{"compound": "MgZnO2", "space_group": "P3m1", "system": "-0.75% biaxial strain in the (0001) plane", "method": "PBEsol", "calculated smallest direct gap [eV]": 1.730, "observed": "MgZnO2 (alloy, P63mc): band gap 4.5 eV (film)"}
{"compound": "InAl2Cu3O6", "space_group": "C2/m, no. 12", "method": "PET-OMAD-S (machine-learned potential)", "volume [Å³/atom]": 11}
{"compound": "BeZnSe2", "space_group": "R3m", "method": "PBEsol", "lattice constant a [Å]": 3.810, "lattice constant c [Å]": 18.75, "density [g/cm³]": 4.910, "mean distance to the nearest neighbour [Å]": 2.279, "shortest distance from Zn to its first shell of neighbours [Å]": 2.393, "longest distance from Zn to its first shell of neighbours [Å]": 2.427}
{"compound": "NaCl-type LiI", "system": "biaxially strained by +1.5% in the (001) plane", "method": "GW (G0W0 from PBE)", "calculated band gap [eV]": 5.9, "observed": "unstrained LiI (rock salt, Fm-3m): band gap 6.1 eV (mostly low-temperature values)"}
{"compound": "fluorite-type Ga2Au", "system": "uniaxially strained by +2.4% along [001], zero transverse strain", "method": "PBEsol", "mean distance to the nearest neighbour [Å]": 2.656, "shortest distance from Ga to its first shell of neighbours [Å]": 2.656, "longest distance from Ga to its first shell of neighbours [Å]": 2.656}
{"compound": "3C-SiC", "space_group": "F-43m", "method": "SCAN", "electron effective mass [m_e]": 0.29, "observed": "electron mass 0.31 m_e (zincblende)"}
{"compound": "KRb3F4", "space_group": "Pm-3m, no. 221", "method": "PBEsol", "static dielectric constant": 8}
{"compound": "rock-salt SrTe", "space_group": "Fm-3m, no. 225", "system": "biaxially strained by +1.2% in the (110) plane", "method": "PBEsol", "remark": "doubtful", "electron effective mass [m_e]": 0.33}